First-principles data

NbRuSb (F-43m), on the lattice of NbCoSb
functional: LDA
computed E_g^dir: 1.321 eV

Li2TiWO6 (P4/m), on the lattice of Li2SnWO6
functional: r²SCAN
computed E_g^dir: 2.103 eV

BaZrO3 (BZO) (P4mm), at 8 GPa
functional: r²SCAN0
computed E_g^dir: 6.197 eV
observed: BaZrO3 (cubic perovskite, Pm-3m) at ambient pressure: smallest direct gap 4.89 eV (UV-visible transmittance)

rutile TiO2 (P42/mnm), +1% uniaxial strain along [001]
functional: LDA
computed E_g^dir: 1.755 eV
observed: unstrained TiO2 (rutile, P42/mnm): smallest direct gap 3.2 eV

InOCl (indium oxide chloride), sheet, +1.2% biaxial strain in its plane
functional: HSE06
computed E_g^dir: 4.138 eV

NaMgHBr2 (Pmmm)
functional: HSE06@PBE
computed E_g^dir: 5.058 eV

Si3GeSn2 (I-4m2)
functional: GW (G₀W₀@PBE)
computed E_g^dir: 0.770 eV

MgHg3S4 (Pm)
functional: HSEsol
computed E_g^dir: 1.165 eV

GaAlAsSb (P3m1), at 1 GPa
functional: HSE06@PBE
computed E_g^dir: 0.920 eV

MgZn3O4 (Cm), +1.5% biaxial strain in the (001) plane
functional: PW91
computed E_g^dir: 1.325 eV
observed: MgZn3O4 (alloy, P63mc): band gap 3.83 eV (film, optical absorption)

HfTi2O6 (I4/mmm)
functional: LDA
computed E_g^dir: 1.262 eV

WMoS2Se2 (P3m1), +3% biaxial strain in the (0001) plane, other dimensions held
functional: HSE06@PBE
computed E_g^dir: 1.782 eV
observed: WMoS2Se2 (alloy, P63/mmc): optical gap 1.74 eV (nanostructure, UV-Vis absorbance)

Sc2O2Te (I4/mmm)
functional: PBEsol
remark: doubtful: the gap is so narrow that the bands may be crossed or inverted
computed E_g^dir: 1.733 eV

WMoO6, sheet, +2% uniaxial strain in its plane, at right angles to a shortest lattice vector
functional: HSE06@PBE
computed E_g^dir: 4.294 eV

Cd2TiGeO6 (R3)
functional: PBEsol+U
computed E_g^dir: 2.210 eV

K3P (tripotassium phosphide) (P63/mmc)
functional: PBEsol
computed E_g^dir: 0.352 eV

sulvanite copper niobium sulfide
functional: LDA (VWN)
computed E_g^dir: 2.083 eV

SiGe (P3m1)
functional: GW (G₀W₀@PBE)
computed E_g^dir: 1.153 eV

HfZrTi2O8 (P-4m2)
functional: GW (G₀W₀@PBEsol)
computed E_g^dir: 4.228 eV

K2TaNbO6 (P4mm), +1% biaxial strain in the (001) plane
functional: GW (G₀W₀@PBE)
computed E_g^dir: 3.412 eV

NaNO2 (Imm2), +1.5% shear strain between [001] and [100]
functional: HSE06@PBE
computed E_g^dir: 4.569 eV
observed: unstrained NaNO2 (Imm2): optical gap 3.14 eV (single crystal, 298 K, approximate, optical absorption edge)

KAsO2 (potassium metaarsenite) (Pbcm)
functional: PBE0@PBE
computed E_g^dir: 5.903 eV

zinc blende indium(III) phosphide, +1% biaxial strain in the (001) plane
functional: HSE06
computed E_g^dir: 0.919 eV
observed: unstrained InP (cubic (-43m), F-43m): band gap 1.35 eV

tetragonal barium dioxide (I4/mmm), +5.4% shear strain between [001] and [100]
functional: PBE0@PBE
computed E_g^dir: 4.737 eV

Sc2SeTe2, sheet
functional: HSE06
computed E_g^dir: 1.982 eV

CdZn2S3 (P3m1), +3% uniaxial strain along [11-20], other dimensions held
functional: HSE06@PBE
computed E_g^dir: 2.273 eV

wurtzite SnC (P63mc)
functional: PBE0@PBE
computed E_g^dir: 2.127 eV

MgZn3SeTe3 (P3m1), at 3 GPa
functional: HSE03
computed E_g^dir: 1.401 eV

In7AlP2As6 (Pm), at 6 GPa
functional: LDA
computed E_g^dir: 0.466 eV

AlBN2 (R3m), -0.5% biaxial strain in the (0001) plane
functional: PBE0@PBE
computed E_g^dir: 6.010 eV

zinc orthosilicate-II
functional: PBE
computed E_g^dir: 2.720 eV
observed: Zn2SiO4 (willemite, R-3): band gap 5.4 eV

Na2MgZnAs2 (P-4m2), +1% biaxial strain in the (001) plane
functional: HSE06@PBE
computed E_g^dir: 1.284 eV